Calculated properties

Task: estimate the LDA result for cubic Li1 Pt1 Sc2 (Fm-3m, No. 225).
Answer: average volume per atom 16.9 Å³/atom

Q: What does GGA-PBE give for orthorhombic Ag1 Au4 Cr1 (Cmc2_1, No. 36)?
A: The net magnetization is 0.70 μB/atom.

Q: What does rev-vdW-DF2 give for 3C-SiC (F-43m)?
A: The total-energy difference E − E_P63mc is -0.38 meV atom⁻¹.

Task: estimate the GGA-PBE result for A15 Nb3Pb.
Answer: average volume per atom 19.3 Å³/atom
As measured, Nb3Pb (Pm-3n) has a volume of 18.30 Å³/atom (diffraction).

Task: estimate the PW91 result for tetragonal C2 Hf1 W1 (P4/mmm, No. 123).
Answer: density of electronic states g(E) within roughly 0.2 eV on either side of the Fermi level 0.351 states/eV per atom and ⟨vF⟩ 7.713 10⁵ m/s

Q: What does MACE-MPA-0 (machine-learned potential) give for Heusler TiRu2Al (Fm-3m, No. 225)?
A: The lowest ω_opt(Γ) (< 0 if imaginary) is 199.7 cm^-1.

Task: estimate the LDA result for rhombohedral Bi1 K1 O2 (R-3m, No. 166).
Answer: Debye temperature derived from elastic moduli 323.8 K

Task: estimate the GGA-PBEsol result for orthorhombic La1 N4 Sc3 (Cmmm, No. 65) (P-1 atomic arrangement) (remark: doubtful: it includes the strain energy of another functional's geometry).
Answer: energy difference ΔE with respect to the Cmmm ordered configuration -0.001 meV atom⁻¹